{"compound": "InYAl2N4", "space_group": "No. 156", "system": "(0001) biaxial strain, ε = +1.5%", "method": "DFT-PBEsol", "remark": "without LO-TO splitting", "ω_max(Γ) [1/cm]": 759}
{"compound": "ordered SnCdSe0.5Te1.5", "space_group": "No. 139", "method": "PET-OMAD-S (machine-learned potential)", "remark": "without LO-TO splitting", "ω_max(Γ) [1/cm]": 118}
{"compound": "Pt2AgCuAl6", "space_group": "No. 156", "method": "MACE-MPA-0 (machine-learned potential)", "remark": "without LO-TO splitting", "ω_max(Γ) [1/cm]": 349}
{"compound": "CsKMgPb", "space_group": "No. 11", "method": "PET-OMAD-S (machine-learned potential)", "remark": "without LO-TO splitting", "ω_max(Γ) [1/cm]": 281}
{"compound": "SnTi3C2Se2", "space_group": "No. 156", "method": "PET-OMat-S (machine-learned potential)", "remark": "without LO-TO splitting", "ω_max(Γ) [1/cm]": 532}
{"compound": "C16H8N2", "space_group": "No. 2", "method": "rVV10", "remark": "doubtful: the cell isn't fully relaxed; without LO-TO splitting", "ω_max(Γ) [1/cm]": 3124}
{"compound": "ZrGeO4", "space_group": "No. 141", "experiment": "ZrGeO4 (I41/a): highest zone-centre phonon = 802 cm⁻¹ (powder, Raman spectroscopy)", "method": "MACE-MPA-0 (machine-learned potential)", "remark": "without LO-TO splitting", "ω_max(Γ) [1/cm]": 836}
{"compound": "VMoP2", "space_group": "No. 194", "method": "DFT-PBEsol", "remark": "without LO-TO splitting", "ω_max(Γ) [1/cm]": 451}